First-principles data

Task: estimate the GGA-PBEsol result for CoPtGe [No. 216].
Answer: bulk modulus B 198 GPa

Task: estimate the vdW-DF-cx result for In5Sb3Te3 [Pmm2] (remark: doubtful: it includes the strain energy of another functional's geometry).
Answer: E<sub>form</sub> -0.11 eV per atom

Task: estimate the HSE result for MgZnSb2O7 [C2] (remark: doubtful: it includes the strain energy of another functional's geometry).
Answer: E<sub>mix</sub> (ref. Mg<sub>2</sub>Sb<sub>2</sub>O<sub>7</sub> and Zn<sub>2</sub>Sb<sub>2</sub>O<sub>7</sub>, both C2/m) 4.385 meV atom⁻¹

Q: What does rev-vdW-DF2 give for Ag<sub>2</sub>AuIn [No. 123]?
A: The calculated band-gap energy is 0.00 eV.

Task: estimate the r²SCAN result for MnGa<sub>2</sub> [No. 191] (remark: doubtful).
Answer: length of lattice vector c 3.007 Å

Task: estimate the CAM-B3LYP result for wurtzite boron phosphide (+1.6% uniaxial strain along [11-20], other dimensions held).
Answer: calculated minimum direct energy gap 6.459 eV, ΔE vs. the undeformed cell 3.759 meV atom⁻¹ and uniaxial tensile stress (negative in compression) 6.785 GPa
Experimentally, BP (F-43m) has a smallest direct gap of 4.25 eV (film, photo- and electroreflectance).

Task: estimate the HSE result for Cd4SSeTe2 [R3m] (+0.5% biaxial strain in the (0001) plane).
Answer: wavenumber of the lowest-lying optical phonon at the Brillouin zone centre (negative if imaginary) 26.10 cm-1

Task: estimate the GGA-PBEsol result for HfTi2C3 [P-3m1] (at 10 GPa).
Answer: density of electronic states g(E) within roughly 0.4 eV on either side of the Fermi level 0.131 states/eV per atom

Q: What does GGA-PBEsol give for Ni<sub>6</sub>GeAs [No. 123]?
A: The density of electronic states g(E) within roughly 0.2 eV on either side of the Fermi level is 0.609 states/eV per atom, the arithmetic mean of the Voigt and Reuss shear moduli is 88.68 GPa, the VRH Young's modulus is 233.9 GPa, the elastic stiffness c11 is 311.4 GPa, the elastic stiffness c12 is 167.5 GPa and the elastic stiffness c13 is 166.2 GPa.

Task: estimate the HSE result for SrPdAuSi<sub>2</sub> [No. 119] (+2.4% uniaxial strain along [110], other dimensions held).
Answer: wavenumber of the lowest-lying optical phonon at the Brillouin zone centre (negative if imaginary) 48.02 cm-1

Q: What does GGA-PBEsol give for Mg3CaO4 [Pmmm] (remark: without LO-TO splitting)?
A: The highest phonon wavenumber at q = 0 (without LO–TO splitting) is 585 cm-1.

Task: estimate the r2SCANh result for GaAlAs<sub>2</sub> [No. 11].
Answer: calculated minimum direct energy gap 1.047 eV